Compound  Space group  Case  observed  Theory  Result
CsLi2Cl3  Pbcn  -  -  r2SCAN+rVV10  energy of formation -2.2 eV per atom
ThGeS  P4/nmm  -  density 8.4 g/cm³ (tetragonal, powder, X-ray density)  r2SCAN+rVV10  density 8.33 g/cm³; energy above competing phases 14 meV/atom; cohesive energy 6.10 eV/atom; states at Fermi level 0.25 per eV per atom
NaLi₂PS₄  Pna2₁  -  -  DFT (r2SCAN)  net moment 0.0 μB per atom
BaLaCrS₄  I4mm  -  -  r2SCAN+rVV10  density 4.69 g/cm³; energy above competing phases 38 meV/atom; cohesive energy 5.19 eV/atom
CeThN2Te  Cmmm  -  -  DFT (r2SCAN)  density 8.20 g/cm³; energy above competing phases 3 meV/atom; cohesive energy 6.29 eV/atom
ZnAl2O4 spinel  Fd-3m  -  -  hybrid DFT (HSE06)  theoretical band gap 6.0 eV
NaAuTe  Cmcm  -  -  r2SCAN+rVV10  lowest optical vibration at Γ -20 cm⁻¹; highest vibration at Γ, with the longitudinal shift 200 cm⁻¹
ordered SnBr₁.₇₅Cl₀.₂₅  Pm  -  -  an independent-particle absorption spectrum (r2SCAN+rVV10, shifted to HSE06's gap)  birefringence at 589 nm 0.135; refractive index at 589 nm 2.50; theoretical height of the onset of absorption above the band gap 0.13 eV
Cs₂AgNbTe₄  Fddd  -  -  r2SCAN+rVV10  static permittivity 8
KTiO(BO₃)  P3  -  -  DFT (r2SCAN)  theoretical band gap 3.6 eV
Ba₃Ti₃O₆(BO₃)₂  P-62m  -  -  r2SCAN, static, by perturbation theory  powder-averaged static d 1.46 pm/V; largest static d for like polarisations 2.12 pm/V
pyrochlore Lu₂Sn₂O₇  -  -  -  DFT (r2SCAN)  shear modulus 105 GPa; Young's modulus 267 GPa
Na2RhGaH6  Fm-3m  -  -  DFT (r2SCAN)  net moment 0.0 μB per atom
SrBeF4  P21/c  temperature: 300  -  Boltzmann equation in PET-MAD, on a structure that the potential relaxed and DFT didn't  mean lattice thermal conductivity at 300 K by the Boltzmann equation in a learned potential 1.05 W/(m K); lattice thermal conductivity in its best direction at 300 K by the Boltzmann equation in a learned potential 1.18 W/(m K); lattice thermal conductivity in its worst direction at 300 K by the Boltzmann equation in a learned potential 0.95 W/(m K); ratio of the best direction's lattice thermal conductivity to the worst's at 300 K by the Boltzmann equation in a learned potential 1.25; mean lattice thermal conductivity with one isotope of each element at 300 K by the Boltzmann equation in a learned potential 1.05 W/(m K); mean width of the phonons, as a share of their frequency, at 300 K by the Boltzmann equation in a learned potential 7.5 %
HfCl4  P2/c  -  formation enthalpy -236.66 kcal/mol (298 K, chlorination calorimetry)  r2SCAN+rVV10  energy of formation -2.2 eV per atom
ThCr2Si2-type SrCo₂Si₂  I4/mmm  -  -  DFT (r2SCAN)  net moment 0.0 μB per atom
Na₃AuPo₂  R-3c  -  -  hybrid DFT (HSE06)  theoretical band gap 1.9 eV
LiHg₂ScO₄  C2/m  -  -  DFT (r2SCAN)  volume 13 Å³ per atom
delafossite AgScO₂  R-3m  -  -  hybrid DFT (HSE06)  energy of formation -2.4 eV per atom
MgPd₂Sn  Fm-3m  -  -  DFT (PBEsol)  energy of formation -0.7 eV per atom
Ca₇Mg₅Te₄O₂₄  R3  -  -  hybrid DFT (HSE06)  theoretical band gap with spin-orbit coupling 5.03 eV
Rb₂MgSiO₄  Cmc2₁  -  -  DFT (r2SCAN)  volume 17 Å³ per atom
ScF₃  Pnma  temperature: 300  ScF3 (Pm-3m): thermal conductivity 9.6 W/(m K) (single crystal, 300 K, absolute steady-state axial heat flow)  Boltzmann equation in PBEsol  mean lattice thermal conductivity at 300 K by the Boltzmann equation in PBEsol 3.07 W/(m K); lattice thermal conductivity in its worst direction at 300 K by the Boltzmann equation in PBEsol 2.40 W/(m K); ratio of the best direction's lattice thermal conductivity to the worst's at 300 K by the Boltzmann equation in PBEsol 1.65; mean width of the phonons, as a share of their frequency, at 300 K by the Boltzmann equation in PBEsol 4.9 %; share of the lattice thermal conductivity that is tunnelling between modes at 300 K by the Boltzmann equation in PBEsol 27 %
KNaTeS₂  Cmc2₁  -  -  DFT (r2SCAN)  energy of formation -0.9 eV per atom
V₅Ni₃P₄  Pm  -  -  DFT (r2SCAN)  energy of formation -0.8 eV per atom
NaCaSbTe₃  Imm2  -  -  DFT (r2SCAN)  energy of formation -1.0 eV per atom
LiYH2O  P4/mbm  -  -  hybrid DFT (HSE06)  theoretical least direct gap 2.36 eV
TlInS₂  C2/c  -  -  r2SCAN+rVV10  net moment 0.0 μB per atom
KCu2S2  I4/mmm  -  -  r2SCAN+rVV10  density 4.09 g/cm³; energy above competing phases -22 meV/atom; cohesive energy 3.77 eV/atom; states at Fermi level 0.58 per eV per atom
K₄Nb₃SbO₁₂  R3m  -  -  G0W0 with spin-orbit coupling  theoretical band gap 4.2 eV
Ca₂(O₂)F₂  P-3m1  -  -  HSE06, on the structure from r2SCAN  electronic permittivity in HSE06 2.40
ZrRuBi  F-43m  -  -  linear response in PBEsol  electron-phonon coupling λ 0.77